tetragonal thallium copper oxide TlCu₂O₂ (I4/m, no. 87) | the learned potential PET-MAD, at its own relaxed structure and not DFT's | MLIP-relaxed volume: 16.62 Å^3/atom | formation energy from a machine learning potential at its own optimized geometries: -0.531 eV per atom | MLIP energy above competing phases (MLIP-relaxed structures): 108 meV atom⁻¹; vs observed: TlCu2O2 (Imma): volume 14.99 Å³/atom (diffraction)